First-principles data

crystal	symmetry	functional	volume [Å³ per atom]	expt.
Zr4CoPd	P4/mcc, No. 124	EAM (force field)	19.7	-
Sr2GeSe4	Ama2	r²SCAN	29.5	volume 28.70 Å³/atom (diffraction)
CrIn2Se2S2	Imma, No. 74	PET-OMat-S (machine-learned potential)	24.2	-
NaHCl2	Pnnm	PET-MAD-S 1.6+D3(BJ) (machine-learned potential)	20.1	-
ZnHg3Te4	Pmn2_1, No. 31	r²SCAN	33.7	-
In3SbTe6	Pm	r²SCAN+D3(BJ)	31.9	-
Mg2CdHgTeSe3	P1, No. 1	GGA-PBEsol	28.8	-
Rb6AsBi	P-6m2, No. 187	SCAN+rVV10	46.2	-
Mn3CoFe6Ni6	I4mm, No. 107	GGA-PBEsol	10.9	-
CdZn2S2Se	P6_3mc, No. 186	Stillinger-Weber (force field)	22.4	-
NbMo3Al4	I4mm, No. 107	r²SCAN	15.7	-
MgTi5	P-6m2	PET-OMat-S (machine-learned potential)	18.1	-
Cd5HgS2Se4	P1, No. 1	PET-OMAD-S (machine-learned potential)	27.0	-
BaNiGe	Cmce, No. 64	r²SCAN+rVV10	24.7	BaNiGe (Pnma): volume 25.03 Å³/atom (293 K, diffraction)
Zn7S3TeSe3	Cm, No. 8	MACE-MPA-0 (machine-learned potential)	22.9	-
CoPtNi2Al2	P4mm, No. 99	PET-OMat-S (machine-learned potential)	12.4	-